Formula & Space group & System & Functional & Remark & Result & expt. \\
\hline
HfTiO4 & P21212 & (010) surface, 5.1 Å film & DFT-PBEsol & - & ⟨d_NN⟩ 1.856 Å; slab thickness between the outermost nuclei 4.078 Å; minimum nearest-neighbour distance 1.794 Å & - \\
FeNiSnZn(110) surface & P4mm & 4.3 Å thick film & DFT-PBE & - & magnetization M 0.64 μB per atom & - \\
Fe(001) surface & Fm-3m & 3.4 Å thick film & DFT-PBE & doubtful & E_vac − E_F 4.81 eV & Fe (Im-3m): work function 4.67 eV ((001) face) \\
Ti2N2S & Cmc21 & - & DFT-PBE & - & highest phonon frequency at q = 0 for the cell used in the calculation 762.1 cm^-1 & - \\
sillimanite (Al2O5Si) & - & P_O (next to 1 Si), 1 of 20 replaced & DFT (LDA) & doubtful: it includes the strain energy of another functional's geometry & substitution energy E_sub 9.10 eV & - \\
NbGe3 & Pm-3n & - & DFT-r2SCAN & - & cell length a 5.137 Å & - \\
CdI2-type RhTe2(10-10) surface & - & 6.8 Å thick film & PET-OMAD-S (machine-learned potential) & - & surface energy γ 0.65 J/m² & - \\
Al2GaN4Sc & Pm & H_i⁰, biaxially strained by +3% in the (010) plane ({11-20} in parent hexagonal indices), supercell of 32 atoms & DFT-PBEsol & - & total magnetic moment per cell 0.926 μ_B; max. atomic spin moment m_s 0.193 μ_B & - \\
A15 V3Ir & Pm-3n & - & DFT-r2SCAN & - & cell length a 4.761 Å & a = 4.785 Å (Cr3Si type) \\
rhombohedral Ca3O5Si & - & As_O (site 1 of 9), 1 of 15 replaced & DFT-PBEsol & - & total magnetic moment per cell 1 μ_B; max. atomic spin moment m_s 0.243 μ_B & - \\
MgCd2Te3 & I-4m2 & - & DFT-r2SCAN & - & mean atomic volume 34.7 Å3/atom & - \\
SSeZr & P3m1 & 2D sheet, 1 monolayer & PBE+D3(BJ) & - & calculated E_g (direct) 1.235 eV & - \\